First-principles data

[LDA] Mg2ZnO3 [#164], V_Mg^{×} center (site 1 of 2), periodic cell with 48 atoms (remark: doubtful: the moment doesn't fit the electron count, so bands are partly filled on this k-mesh): total magnetization of the cell = 0.536 μB, largest on-site spin moment = 0.134 μB
[vdW-DF-C09] Sn3CGe2 [P3m1], neutral Sn vacancy (next to 1 C), 24-atom cell, from the pure elements (remark: doubtful: it includes the strain energy of another functional's geometry): E_f = 1.10 eV
[SevenNet-l3i5 (machine-learned potential)] TiCrC2 [#166], (11-20) surface plane, 5.9 Å thick film: E_surf = 2.49 J m⁻²
[GGA-PBEsol] MgZnSi2O6 [#23]: harmonic mean of the directional hole effective masses = 2.573 m₀, mixing energy relative to ZnSiO3 and MgSiO3 in the Ibam structure = -3.662 meV per atom
[r²SCAN] Sn3Hf3S6Te4Se2 [P3] (remark: doubtful: it includes the strain energy of another functional's geometry): E_f = -0.88 eV/atom
[GGA-PBEsol] Sc2InGaO6 [#146]: a-axis lattice constant = 5.293 Å, c lattice constant = 13.98 Å
[LDA] platinum [#225], (110) surface plane, 20.8 Å thick film (remark: doubtful: it includes the strain energy of another functional's geometry): E_surf = 2.51 J m⁻²; vs measured: Pt (Fm-3m): mean surface energy = 2.49 J/m² (by extrapolating the liquid's surface tension to 0 K)
[GGA-PBEsol] ordered Si0.5Sn0.5 [#186]: V/N = 26.9 A^3/atom
[GGA-PBEsol] half-Heusler MgCuBi [F-43m], neutral Mg vacancy, 24-atom cell: average displacement of first-nearest-neighbor atoms away from the defect site = -0.008 Å, maximum change in position of a host atom = 0.055 Å
[GGA-PBEsol] Ba2PrSbO6 [#225]: a-axis lattice constant = 8.550 Å, ρ_calc = 6.729 g/cc, average nearest-neighbor distance ⟨d_NN⟩ = 2.241 Å, mean Ba–neighbor distance (12 nearest neighbors) = 3.026 Å; vs measured: a = 8.604 Å (295 K, powder X-ray diffraction), density = 6.676 g/cm³
[GGA-PBE] indium disilicate [#12], (110) surface plane, 5.2 Å thick film: computed direct band gap = 2.080 eV
[PET-MAD-S 1.6 (machine-learned potential)] CaCdF4 [#59]: V/N = 13.2 A^3/atom
[PBEsol+D3(BJ)] GaAl2As3 [P3m1]: computed width of the largest electronic gap close to E_F = 0.873 eV, computed energy separation between the highest filled and lowest empty states = 0.873 eV
[WC] SrSnP, film with its surfaces parallel to the (001) planes, thickness: approx. 9 Å, indexing: ordered cell, substitution: Si for outermost Sn: work function = 4.80 eV
[GGA-PBE] ordered Zr0.5Ti0.5Si [#26], (010) surface plane, 5.2 Å thick film: average nearest-neighbor distance ⟨d_NN⟩ = 2.527 Å, separation of the film's two opposite outermost atomic planes = 4.247 Å, minimum atomic pair distance r_min = 2.407 Å
[HSE06@PBE] Cs2PdI6 [#139]: computed energy gap = 1.24 eV
[MACE-MPA-0+D3(BJ) (machine-learned potential)] W3S4Se2 [#8]: E_f = -0.82 eV/atom
[PBE+D3(BJ)] Zr3SnS8 [#164]: V/N = 22.1 A^3/atom
[GGA-PBEsol] β-silicon nitride [#176], (0001) surface plane, 4.4 Å thick film: ionisation energy = 5.89 eV
[LDA] ordered SnSe0.75S1.25 [#8] (remark: doubtful: it includes the strain energy of another functional's geometry): E_f = -0.46 eV/atom
[SevenNet-l3i5+D3(BJ) (machine-learned potential)] ordered Ga0.75Al0.25Sb [#160], Ti_Ga center (site 1 of 3), substituted fraction x = 1/12: substitutional energy = 0.62 eV
[optB88-vdW] ZnAl2P2I2, ultrathin sheet (remark: doubtful): ionisation energy = 5.17 eV
[LDA] MnMoN2 [P63/mmc]: electronic density of states near the Fermi level (within about 0.2 eV) = 0.474 states/eV per atom, largest on-site spin moment = 1.812 μB
[rVV10] cadmium diarsenide [#98], In_Cd center, substituted fraction x = 1/8 (remark: doubtful: it includes the strain energy of another functional's geometry): substitutional energy = 0.09 eV